{"formula": "NiPd₂Sc₃", "sg": "P4/mmm", "case": "-1% uniaxial strain along [110]", "xc": "r2SCAN", "volume per atom [Å³ per atom]": 17.1}
{"formula": "Pb₄S₄SeSn", "sg": "R3̄m", "xc": "PBEsol", "GH [GPa]": 32.53, "modulus of elasticity (Hill average) [GPa]": 82.31, "single-crystal elastic constant C11 [GPa]": 99.58, "single-crystal elastic constant C12 [GPa]": 30.08, "single-crystal elastic constant C13 [GPa]": 45.46, "single-crystal elastic constant C33 [GPa]": 84.17}
{"formula": "F₆GeLiRb", "sg": "P312", "case": "on the lattice of CsLiGeF6", "xc": "RS-DDH", "calculated direct band gap [eV]": 12.15}
{"formula": "AlInN₂", "sg": "P3m1", "case": "at 4 GPa", "xc": "r2SCAN", "remark": "without LO-TO splitting", "highest phonon wavenumber at q = 0 (without LO–TO splitting) [1/cm]": 750}
{"formula": "AuPdPtTa", "sg": "I4̄m2", "xc": "r²SCAN+SOC", "calculated band-gap energy [eV]": 0.00}
{"formula": "Ta4AuIn3", "sg": "P4/mmm", "xc": "PBEsol", "single-crystal elastic constant C33 [GPa]": 229.3, "single-crystal elastic constant C44 [GPa]": 83.41, "Poisson's ratio νH in the Hill approximation": 0.346, "aggregate compressional wave velocity VP [km s⁻¹]": 4.066, "vt (polycrystal) [km s⁻¹]": 1.971, "Debye temperature from elastic constants [K]": 249.6}
{"formula": "alumina", "sg": "R3̄", "xc": "PBEsol", "single-crystal elastic constant C33 [GPa]": 338.8, "single-crystal elastic constant C44 [GPa]": 96.08, "Poisson's ratio νH in the Hill approximation": 0.228, "aggregate compressional wave velocity VP [km s⁻¹]": 9.980, "vt (polycrystal) [km s⁻¹]": 5.923, "Debye temperature from elastic constants [K]": 938.9, "expt.": "Al2O3 (R-3c): transverse speed of sound 6.373 km/s (polycrystal, 298 K, ultrasonic interferometry); Al2O3 (hexagonal, R-3c): Poisson's ratio 0.26 (ceramic); Al2O3 (phase not stated): longitudinal speed of sound 11 km/s, Debye temperature 923 K (approximate)"}
{"formula": "AlHg₂", "sg": "P6₃mc", "xc": "r2SCAN", "frequency of the lowest Γ-point optical mode (negative values denote imaginary frequencies) [1/cm]": 45.15}
{"formula": "chalcopyrite beryllium silicon nitride", "case": "+2% biaxial strain in the (110) plane, other dimensions held", "xc": "mBEEF", "strain energy per atom [meV per atom]": 11.73, "mean in-plane normal stress in the tension-positive convention [GPa]": 11.68}
{"formula": "La2Rh4CuNiB2", "sg": "I4/mmm", "xc": "SevenNet-l3i5 (machine-learned potential)", "single-crystal elastic constant C44 [GPa]": 21.25, "Poisson's ratio νH in the Hill approximation": 0.393, "aggregate compressional wave velocity VP [km s⁻¹]": 4.568, "vt (polycrystal) [km s⁻¹]": 1.917, "Debye temperature from elastic constants [K]": 259.9}
{"formula": "δ-NiIn", "sg": "Pm-3m", "xc": "PET-OMAD-S (machine-learned potential)", "bulk elastic modulus [GPa]": 126}
{"formula": "beta-Ge3N4", "sg": "P63/m", "xc": "MN12-SX", "calculated band-gap energy [eV]": 3.24}
{"formula": "Al₄PSb₃", "sg": "R3m", "xc": "LDA", "heat of formation [eV per atom]": -0.25}
{"formula": "BaLa2Cd", "sg": "P4mm", "xc": "r²SCAN+SOC", "DOS within ~0.2 eV of EF [states/eV per atom]": 1.335}
{"formula": "Al3GaN4", "sg": "P-4m2", "xc": "r2SCAN", "mass density [g/cm^3]": 4.025, "average distance from each atom to its closest neighbor [Å]": 1.898, "lattice parameter a [Å]": 3.115, "unit cell dimension c [Å]": 8.787, "average distance from the Al site to its 4 nearest neighbors [Å]": 1.893}
{"formula": "AsHfLa", "sg": "P4/nmm", "xc": "HSEsol", "volume per atom [Å³ per atom]": 23.7}
{"formula": "Ta4Nb2V", "sg": "Cmmm", "xc": "PET-OMAD-S (machine-learned potential)", "heat of formation [eV per atom]": 0.09}
{"formula": "C₆Ge₂HfTi₃", "sg": "P3m1", "case": "on the lattice of HfTi3Si2C6", "xc": "HSE06", "calculated band-gap energy [eV]": 1.53}
{"formula": "Cs2Au2ZnHgTe4", "sg": "C222", "xc": "r²SCAN+D3(BJ)-ATM", "electron band mass [m_0]": 0.33}
{"formula": "NbTa₃", "sg": "Immm", "case": "at 8 GPa", "xc": "rVV10", "volume per atom [Å³ per atom]": 18.0}
{"formula": "Pd₂PtSe₆", "sg": "R3̄", "xc": "HSE12", "remark": "doubtful: it includes the strain energy of another functional's geometry", "energy of mixing ΔE_mix (reference states: PdSe₂ and PtSe₂, both in space group P3̄m1) [meV per atom]": 8.369}
{"formula": "BrClCsCu", "sg": "Cmcm", "xc": "DD-RSH-CAM", "calculated band-gap energy [eV]": 5.46}
{"formula": "Ge₃Si", "sg": "I4̄2d", "xc": "HSE06", "volume per atom [Å³ per atom]": 22.1}
{"formula": "Pd₅Ti", "sg": "Cmmm", "xc": "HSE06", "calculated band-gap energy [eV]": 0.00}
{"formula": "Ru₂VZr", "sg": "P4/mmm", "case": "on the lattice of ZrTaRu2", "xc": "r2SCAN", "DOS within ~0.2 eV of EF [states/eV per atom]": 0.748, "avg. Fermi velocity vF [10⁵ m/s]": 2.665, "electron spin polarization in an energy window around EF [%]": 62.23, "maximum local spin moment [Bohr magnetons]": 0.797}
{"formula": "Al₄GeIr₅", "sg": "P4/mmm", "case": "+2% uniaxial strain along [110]", "xc": "HISS", "volume per atom [Å³ per atom]": 13.5}
{"formula": "PdAu", "sg": "R-3m", "xc": "r2SCAN", "DOS within ~0.4 eV of EF [states/eV per atom]": 0.748, "max. Γ phonon freq. (computed cell) [1/cm]": 189.8}
{"formula": "Al₄GaN₅", "sg": "Immm", "case": "+3% uniaxial strain along [010]", "xc": "PET-OMat-S (machine-learned potential)", "mean phonon thermal conductivity κph at a temperature of 300 K [W/(m·K)]": 16.82, "average lattice thermal conductivity of the isotopically pure crystal at room temperature [W/(m·K)]": 16.89}
{"formula": "SrCu2O3", "sg": "Cmmm", "xc": "vdW-DF-C09", "DOS within ~0.4 eV of EF [states/eV per atom]": 0.314}
{"formula": "Hf2ZrTiS4Se4", "sg": "C2/m", "xc": "r²SCAN+rVV10", "remark": "doubtful: it includes the strain energy of another functional's geometry", "energy of mixing ΔE_mix (reference states: HfZrS₂Se₂ and HfTiS₂Se₂, both in space group P2/m) [meV per atom]": 5.471}
{"formula": "In2GaAl3N6", "sg": "P31m", "xc": "r2SCAN", "frequency of the lowest Γ-point optical mode (negative values denote imaginary frequencies) [1/cm]": 143.8, "mean clamped-ion dielectric constant": 5.265, "direction-averaged n(0)": 2.295}
{"formula": "TiO3", "sg": "P6322", "case": "on the lattice of IrO3", "xc": "LDA", "remark": "doubtful: the run may have ended in a false, metastable or unconverged electronic or spin state", "DOS within ~0.2 eV of EF [states/eV per atom]": 1.543, "maximum local spin moment [Bohr magnetons]": 0.000}